DFT results

* zinc-blende CuCl (space group F-43m): DFT (PBE) calculated minimum direct band gap 0.53 eV; vs observed: band gap = 3.4 eV
* Na2SO3 (space group P-3): rev-vdW-DF2 calculated minimum direct band gap 5.16 eV
* AlI<sub>3</sub> (space group P2<sub>1</sub>/c): RPBE (remark: it relaxed far from the starting structure) calculated minimum direct band gap 3.32 eV
* layered LiCoO2 (space group R-3m), on the r2SCAN+U structure: DD-r2SCANH calculated minimum direct band gap 4.49 eV
* Fe<sub>2</sub>LuO<sub>4</sub> (space group R-3m): B3LYP calculated minimum direct band gap 1.62 eV; vs observed: optical gap = 0.5 eV (roughly, the onset of charge transfer from Fe²⁺ to Fe³⁺, at an unstated temperature, from optical transmittance, on a single crystal)
* α-TeO2 (space group P41212): vdW-DF3-opt2 calculated minimum direct band gap 2.97 eV; vs observed: smallest direct gap = 3.79 eV (alpha-TeO2 (paratellurite), powder, diffuse reflectance spectroscopy)
* tetragonal InTlSe<sub>2</sub> (space group I4/mcm): LAK calculated minimum direct band gap 1.44 eV; vs observed: smallest direct gap = 1.36 eV (TlSe type, single crystal, forbidden direct transition, extrapolated to zero pressure, optical absorption)
* Cd<sub>4</sub>P<sub>2</sub>I<sub>3</sub> (space group Pbca): OFR2 calculated minimum direct band gap 1.72 eV